SnPtS4 [P2/m], S_Pt^× center, under -2.25% of biaxial strain in the (001) plane ({10-10} on the underlying hexagonal axes), 24-atom cell; PBE+D3(BJ); mean outward shift of the defect site's first shell of neighbours 0.185 Å; largest shift of a host atom 0.592 Å
hexagonal CdSe, V_Cd^× center, 36-atom cell, Se-rich; DFT-PBEsol; formation energy 2.20 eV
Mo2SSe3 [Cm]; PBE+D3(BJ); formation energy -0.76 eV per atom
WGeSi, (110) film, about 9 Å thick, with C for the outermost Ge; DFT-PBEsol; work function 4.44 eV
Fe3Si (110) surface [Fm-3m], 4.0 Å film; DFT (r2SCAN) (remark: doubtful: it includes the strain energy of another functional's geometry); surface energy 2.17 J/m²
LiH2OBr [Cmcm]; DFT-PBEsol; lattice constant a 8.022 Å; lattice constant b 7.840 Å; lattice constant c 7.775 Å [experiment: a = 8.062, b = 7.994, c = 7.946 Å (powder, diffraction, on the paper's own axes)]
HfTaSSe3 [Cm]; PBE+D3(BJ); formation energy -1.13 eV per atom
SrZnNF (100) surface [P4/nmm], 5.5 Å film; DFT-PBE; ionization potential 3.46 eV
B2 AuZn; DFT (r2SCAN); lattice constant a 3.151 Å [experiment: a = 3.12 Å (B2)]
1T-TiSe2 [P-3m1]; DFT (LDA); volume 19.7 Å³ per atom [experiment: volume 21.80 Å³/atom (diffraction)]
ilmenite-type MnGeO3 [R-3], In_Ge center, 1 in 8; SCAN; net spin moment of the cell 1 μB; largest spin moment on one atom 4.399 μB
GeSi4C (11-20) surface [P3m1], 3.6 Å film; DFT-PBEsol; surface energy 0.93 J/m²
O'3-NaNiO2 [C2/m], V_Na^× center, 36-atom cell; DFT-PBE; calculated gap between filled and empty levels 0.078 eV
GeSb2Se4, As_Se center (site 4 of 4) in a sheet, 1 in 16; r²SCAN+rVV10 (remark: doubtful); work function 5.12 eV
SnGe2Si3N8 [C2], Ga substituting for Si (site 1 of 2), 1 in 6; DFT-PBEsol; calculated widest gap near the Fermi level 2.083 eV; calculated gap between filled and empty levels 0.000 eV
InBPSb [P3m1]; PET-OMat-S+D3(BJ) (machine-learned potential); lowest optical phonon at the zone centre (negative if imaginary) 63.51 cm⁻¹
CdTe, Se_Te center, 1 in 16; DFT-PBE; substitution energy -0.26 eV
HfTiSi4 (010) surface [Amm2], 3.6 Å film; PW91; density of states within about 0.2 eV of the Fermi level 0.901 states/eV per atom
FeSi-type RuSi [P213], (001) surface, 4.7 Å film; RPBE; work function 4.61 eV
TiSn3S7Se [Cm], sheet, 2 layers; PBE+D3(BJ); electron affinity 5.89 eV
SnSi4C5 [R3m], neutral Si vacancy (site 2 of 4), 30-atom cell, from the pure elements; DFT-PBEsol; formation energy 7.74 eV
rock-salt BaO (110) surface [Fm-3m], 11.7 Å film; DFT-PBEsol; ionization potential 2.72 eV [experiment: BaO (Fm-3m): ionisation energy 5 eV (photoemission threshold)]
MgCdIn4S8 [F-43m], Zn_In center, 12.5% Zn; DFT (r2SCAN); lattice constant a 10.81 Å; mean distance from the doped site to its 6 nearest neighbours 2.538 Å; change in volume per atom -1.549 %
WMoN2 (11-20) surface [P63/mmc], 4.3 Å film; PW91; density of states within about 0.2 eV of the Fermi level 0.524 states/eV per atom